Computed values

GaB₂As₃ (space group #186), (0001) plane strained biaxially by +1%, remaining dimensions unchanged by DFT-HSE06 → theoretical band gap 0.70 eV
Ga₅Al₃TeSe₇ (space group #156) by HSE06+D3 → theoretical band gap 1.21 eV
Be₂Zn₅Se₂Te₅ (space group #160) by DFT-HSE06 → theoretical band gap 1.96 eV
Cs₂RbAsF₆ (space group #225) by OFR2 → theoretical band gap 4.40 eV
Cd₅Mg₂Te₇ (space group #160) by DFT-PBEsol → theoretical band gap 0.94 eV
8H-SiC (space group #186) by DFT-HSE06 → theoretical band gap 2.68 eV; vs observed: band gap = 2.86 eV (8H, indirect, exciton gap)
C₂H₆IAs (space group #61) by r2SCAN+D3(BJ) → theoretical band gap 3.13 eV
YIrAl (space group #189) by optPBE-vdW → theoretical band gap 0.00 eV
PrBr₃ (space group #63) by rev-vdW-DF2 (remark: doubtful: the gap is so narrow that the bands may be crossed or inverted) → theoretical band gap 0.14 eV
LaAuSeSO₈ (space group #156) by TPSSh → theoretical band gap 2.57 eV
Pt3O4 (space group Pm-3n), -1.5% uniaxial strain along [001] by SG4 → theoretical band gap 0.00 eV
AgNi₂VS₄ (space group #111) by PBEsol+DMFT → theoretical band gap 0.00 eV
ZrPt₃Ge₂Si₂ (space group #6) by r2SCAN+rVV10 → theoretical band gap 0.00 eV
C₄H₈N₂Te₄ (space group #12) by HSE06+D3(BJ) → theoretical band gap 0.00 eV
PbSiGe₆ (space group #82), -0.75% equibiaxial strain in (110) by DFT-PBEsol → theoretical band gap 0.00 eV
Ta₄MoTe₁₀ (space group #160) by N12 → theoretical band gap 0.00 eV
Cu₂HgPbSeTe₃ (space group #8), constrained to the Cu₂HgGeSeTe₃ lattice by DFT-HSE06 → theoretical band gap 0.00 eV
VC (space group P-6m2) by TPSS → theoretical band gap 0.00 eV; vs observed: VC (NaCl type, Fm-3m): band gap = 0 eV (a metal, no gap)
Ta₃IrNi₃Si₅ (space group #160) by v2-sregTM → theoretical band gap 0.00 eV
GeSiO₄ (space group #113), (001) plane strained biaxially by +1.6%, remaining dimensions unchanged by DFT-PBEsol → theoretical band gap 2.50 eV
Au₈Ag₃ (space group #12), +3% equibiaxial strain in (001) by DFT-HSE06 → theoretical band gap 0.00 eV
orthorhombic antiperovskite Ca₃SiO (space group #62), -0.5% equibiaxial strain in (010) by DFT-r2SCAN → theoretical band gap 0.30 eV; vs observed: unstrained Ca3SiO (Pnma): band gap = 0.87 eV (powder, diffuse reflectance)
TiRh (space group #123), +1% equibiaxial strain in (001) by r2SCAN-L → theoretical band gap 0.00 eV; vs observed: unstrained TiRh (phase not stated): band gap = 0 eV (a metal, no gap)
Cs₂Rb₂TeSe (space group #11) by r2SCAN50 → theoretical band gap 4.76 eV